First-principles data

## cubic BaNbO3
r2SCAN results
density of states within about 0.2 eV of the Fermi level: 0.248 states/eV per atom

## theta-aluminium oxide
PET-OMAD-S (machine-learned potential) results
volume: 9.4 Å³ per atom
measured: volume = 9.37 Å³/atom (diffraction)

## hexagonal Mn5Si3
PBEsol results
computed band gap: 0.00 eV
measured: band gap = 0 eV (metallic, no gap)

## InAl4N5 (R3m)
PBE results
mean electron mass: 0.28 electron masses

## TaMo (Pm-3m, cubic), shear strain of +3.6% between the [001] and [110] directions
PBEsol results
mean distance to the nearest neighbour: 2.722 Å
shortest distance from Mo to its first shell of neighbours: 2.722 Å
longest distance from Mo to its first shell of neighbours: 2.816 Å

## ordered Hf0.75Zr0.25O2 (Amm2, orthorhombic), shear strain of +3.38% between the [010] and [100] directions
HSE06@PBE results
computed band gap: 6.24 eV

## rhombohedral bismuth iron oxide
MACE-MPA-0 (machine-learned potential) results
remark: not the ground state
volume: 13.1 Å³ per atom
measured: volume = 12.47 Å³/atom (295 K, diffraction)

## Sn5Si7 (P3m1, trigonal), under biaxial strain of +1.6% in the (10-10) plane, other dimensions fixed
HSE06 results
computed smallest direct gap: 0.305 eV